Simulation summary

Ba6N3Br2F (C2/m) was studied in derived from diffusion Monte Carlo on cohesion (with LDA's fixed nodes) and from the RPA on formation and cohesion (on r²SCAN's orbitals), where its RPA underestimation of the cohesive energy equals 0.08 eV per atom.

Within PBEsol, Zr3Cr2Ga6 (Pmmn) is found to have a theoretical density of 7.49 g/cm3, a signed distance to the hull of all other phases (positive above) of 59 meV/atom and an electronic DOS g(E_F) of 0.38 per eV per atom.

Ni2In-type Rb2S was studied in AFQMC on cohesion (with the RPA's size correction), where its cohesive energy from auxiliary-field quantum Monte Carlo equals 2.68 eV per atom and its relative correlation contribution to the cohesive energy equals 41 %. Experimentally, Rb2S (antifluorite, Fm-3m) has a cohesive energy of 189 kcal/mol.

Ba2Sc2O5 (Ima2) was studied in HSE06, where its calculated E_g^dir equals 4.21 eV.

Within r²SCAN+rVV10, Se (R-3) is found to have a cell volume per atom of 27.2 Å³/atom. Experimentally, Se (R-3) has a volume of 27.51 Å³/atom (diffraction).

Within r2SCAN, Ru2MnSn (Fm-3m) is found to have a K_0 of 204 GPa.

Al5P3Se3 (Pmm2) was studied in HSE06, where its calculated E_g^dir equals 1.72 eV.

CdIn2GeAs4 (I-42m) was studied in r2SCAN, where its K_0 equals 59 GPa.

Within r2SCAN, the (100) surface of Hf2BeSi (P21/m) is found to have a surface energy γ of 1.97 J/m^2.

HfSe (Pnma) was studied in r2SCAN, where its theoretical density equals 10.82 g/cm3, its signed distance to the hull of all other phases (positive above) equals 102 meV/atom and its electronic DOS g(E_F) equals 0.27 per eV per atom.

Within LDA, TiS (P63/mmc) is found to have a formation enthalpy of -1.67 eV per atom. Measurements on TiS (P63/mmc) find a formation enthalpy of -271.96 kJ/mol (NiAs type, 298 K).

The (01-13) surface of Sc3Cu2Ga (P-3m1) was studied in r2SCAN, where its workfunction equals 3.58 eV.

MnPd3O8 (R-3m) was studied in r2SCAN, where its cell volume per atom equals 12.5 Å³/atom.

CaCd2Al (Cmcm) was studied in the RPA on the bulk modulus (on r²SCAN's orbitals), where its B_RPA equals 52.6 GPa.

CsBaBi (Pnma) was studied in DD-r²SCANH with spin-orbit coupling, where its E_g^dir − E_g (DD-r2SCANH) equals 0.00 eV.

The (100) surface of ScAu8 (I4/mmm) was studied in r2SCAN, where its surface energy γ equals 0.97 J/m^2.